r2SCAN meta-GGA gives NbPdSi (#62) a density of electronic states g(E) within roughly 0.4 eV on either side of the Fermi level of 0.532 states/eV per atom.
PET-OMat-S (machine-learned potential) gives WC-type ZrSe an average volume per atom of 20 Å³ per atom.
HSE06 hybrid DFT predicts that a neutral zirconium vacancy (site 3 of 4) in Zr₄VC₂N₃ (#44) (30 atoms/cell) has a density of electronic states g(E) within roughly 0.4 eV on either side of the Fermi level of 0.207 states/eV per atom.
PBEsol+DMFT predicts that MgLaNi₂Si₂ (#164) has a largest lasting magnetic moment of any d shell in the paramagnetic regime of 0.046 μ_B, a largest instantaneous d-shell magnetic moment of 0.958 μ_B and a quasiparticle mass renormalisation of 1.122.
r²SCAN+D4 gives a (100)-oriented surface of ordered In₀.₈Ga₀.₂As₀.₂Sb₀.₈ (#44) (9.0 Å thick film) an E_vac − E_VBM of 4.8 eV.
SOGGA11 predicts that a neutral H interstitial in Hf2NbAl (Cmcm) (32-atom cell) has a density of electronic states g(E) within roughly 0.4 eV on either side of the Fermi level of 0.905 states/eV per atom.
r2SCAN meta-GGA gives V substituting for Ti in Cs2TiP2 (Ibam) (1 in 6) a total magnetic moment per cell of 1 μ_B and a highest spin moment of any atom of 0.831 μ_B.
DFT (PBEsol) predicts that a (101)-oriented surface of BaCo₆As₄ (#139) (7.4 Å thick film) has a workfunction of 4.4 eV.
DFT (PBEsol) predicts that Li₂BaSiSTe₃ (#8) has an enthalpy of formation of -1.0 eV atom⁻¹.
DFT (PBEsol) gives In substituting for Sn (11-fold site) in LaRhSn5 (P4/mmm) (1 in 20) a density of electronic states g(E) within roughly 0.4 eV on either side of the Fermi level of 0.469 states/eV per atom.
DFT (PBEsol) predicts that tetragonal pentavanadium trisilicide has an average volume per atom of 13 Å³ per atom. When V5Si3 (I4/mcm) is measured, the volume is 13.21 Å³/atom (diffraction).
r2SCAN meta-GGA predicts that a (001)-oriented surface of Ti₃Ni (#63) (8.2 Å thick film) has a density of electronic states g(E) within roughly 0.2 eV on either side of the Fermi level of 1.361 states/eV per atom.